Calculations on the ThRh2Si2(100) surface (I4/mmm) (4.1 Å film) with r²SCAN+SOC yield a work function of 4.4 eV.

With r2SCAN meta-GGA, we obtain for the (110) surface of PtCuO2 (Pmna) (4.9 Å film) a work function of 5.1 eV.

Calculations on the L12 Pt3Zn(111) surface (Pm-3m) (6.7 Å film) with DFT (PBEsol) yield a work function of 5.3 eV.

Calculations on the Ni2GeSi(100) surface (Pmn2_1) (8.5 Å film) with DFT (PBE) yield a work function of 4.7 eV.

Calculations on the K2CuAs(010) surface (Cmcm) (11.4 Å film) with PBE+D3 yield a work function of 1.8 eV.

Calculations on the CuAl3(010) surface (C2/m) (5.6 Å film) with DFT (PBEsol) yield a work function of 4.4 eV.

Calculations on the (10-10) surface of MnFeTe2 (P-3m1) (10.6 Å film) with AM05 yield a work function of 4.5 eV.

With PW91, we obtain for the (0001) surface of C40 TaSi2 (P6422) (8.7 Å film) a work function of 4.0 eV. In the lab, TaSi2 (P6222) shows a work function of 4.71 eV (298 K).

With DFT-LDA, we obtain for the Fe3Co2(0001) surface (R-3m) (4.1 Å film) a work function of 4.2 eV.

With DFT-LDA, we obtain for the (11-20) surface of TiWC (P3m1) (7.5 Å film) a work function of 3.4 eV.

With DFT-LDA, we obtain for a two-dimensional crystal of NbMoSe4 (Pmmn) (1 layer) a work function of 5.9 eV.

Calculations on a two-dimensional crystal of niobium diselenide (NbSe2) (P6_3/mmc) (5 layers) with DFT-LDA yield a work function of 5.9 eV. Measurements on NbSe2 (P63/mmc) find a work function of 5.9 eV.

With DFT-LDA, we obtain for a sheet of BiSbSTe2 (R3m) (3 layers) (remark: doubtful) a work function of 4.4 eV.

With DFT (PBEsol), we obtain for the (100) surface of NiCu6 (C2/m) (12.4 Å film) a work function of 4.7 eV.

With vdW-DF2, we obtain for a sheet of LiFeI4 (C2/m) (2 layers) a work function of 6.0 eV.

With DFT (PBE), we obtain for the (11-20) facet of titanium arsenide (TiAs) (P6_3/mmc) (3.6 Å film) a work function of 4.9 eV.